First-principles data

ZrP2O7 (space group #58) was studied in DFT-r2SCAN, where its density ρ equals 2.81 g/cc, its energy above the lowest-energy combination of other phases equals 19 meV atom⁻¹ and its cohesive energy per atom equals 6.07 eV per atom. In experiments on ZrP2O7 (cubic, Pa-3), the density is 3.135 g/cm³.
Within r2SCAN+rVV10, Ag3NbSe4 (space group P-43m) is found to have a V/N of 28.8 Å^3/atom.
rhombohedral CsGeCl3 (space group #160) was studied in an optimally tuned hybrid with spin-orbit coupling, where its theoretical band-gap energy equals 3.34 eV.
Within DFT-HSE06, Cu4AuSc5O10 (space group #194) is found to have a net spin moment of 0.00 Bohr magnetons per atom.
Within DFT (LDA), Li2TeO4 (space group C2/c) is found to have a density ρ of 4.69 g/cc. When Li2TeO4 (tetragonal, distorted inverse spinel, P4122) is measured, the density is 4.48 g/cm³ (measured density).
Within our DFT code (r2SCAN), Si(111) with mixed Br/Cl/NC termination (1/3 ML each) is found to have an ionization potential of 6.74 eV and an electron affinity χ_s of 5.98 eV.
Pt3Al (space group P4/mbm) was studied in DFT-r2SCAN, where its formation energy equals -0.74 eV per atom. Experimentally, it has a formation enthalpy of -280 kJ/mol (quoted from the de Boer 1988 and Pretorius 1991 compilations).
Within DFT-r2SCAN, Li5O2(OH) (space group P21/m) is found to have a V/N of 8.1 Å^3/atom.
DyZrGa6 (space group #225) was studied in BEEF-vdW, where its V/N equals 18.8 Å^3/atom.
Ag2CdGa4Se8 (space group P2) was studied in r2SCAN+rVV10, where its density ρ equals 5.45 g/cc and its cohesive energy per atom equals 3.36 eV per atom.
Within r2SCAN+rVV10, MgGeTe2 (space group #164) is found to have a V/N of 26.7 Å^3/atom.
Sr3SnSe4 (space group #25) was studied in DFT-HSE06, where its theoretical band-gap energy equals 2.17 eV.
The (102) face of Sc2Hf2HO (space group #115) was studied in DFT-PBE, where its specific surface energy equals 1.15 J m⁻².
Sr2Pt2BBr2 (space group I4/mmm) was studied in DFT-r2SCAN, where its formation energy equals -1.44 eV per atom.
Within r2SCAN+U, CuCr2O7 (space group #15) is found to have a V/N of 14.3 Å^3/atom.
HfO2: monoclinic HfO2 with 2 O added, in charge state −2, structure 9e8988 was studied in our DFT code (PBEsol), where its energy relative to the starting structure equals -0.16 eV.
SnSe:Na (N_Na = 10^18.83 cm⁻³, T_growth = 385 °C, anion share = 1) was studied in VASP (PBEsol with hybrid band edges), where its log₁₀ of the hole density in cm⁻³ equals 18.87, its log10 of the compensating charge density in e/cm³ equals 12.72, its log₁₀(solubility/cm⁻³) equals 19.74 and its dopant supersaturation equals -0.247 eV.
InP with 1×10¹⁶ cm⁻³ Cd at +0.52% strain was studied in VASP (r2SCAN), where its dopant ionization energy equals 43.0 meV, its square root of the mean-square radius equals 2.39 nm and its carrier freezeout temperature (T_fo) equals 108 K.
Within DFT-r2SCAN, Y2O2S (space group #71) is found to have a density ρ of 4.15 g/cc, an energy above the lowest-energy combination of other phases of 79 meV atom⁻¹ and a cohesive energy per atom of 6.81 eV per atom. Measurements on Y2O2S (hexagonal, P-3m1) find a density of 4.9 g/cm³.
Within DFT-r2SCAN, Th2Hf2GeSb (space group #107) is found to have a V/N of 25.5 Å^3/atom.
merenskyite (PdTe2) was studied in vdW-DF-cx, where its formation energy equals -0.34 eV per atom. In experiments on it, the formation enthalpy is -75.75 kJ/mol (298.15 K, solution calorimetry).
PbHfS3 (space group Pnma) was studied in r2SCAN+rVV10, where its formation energy equals -1.37 eV per atom.
the dimer-reconstructed surface with HO–Si(O)–Si–Br units was studied in DFT-PBE, where its strain and crowding energy E_strain+crowding equals 0.78 eV per dimer and its IE equals 5.46 eV.
GaP:Be (N_Be = 10^19.8 cm⁻³, T_growth = 1000 °C, anion share = 0.35) was studied in VASP (PBEsol), where its log₁₀ of the hole density in cm⁻³ equals 19.80, its log₁₀(solubility/cm⁻³) equals 20.57 and its dopant supersaturation equals -0.387 eV.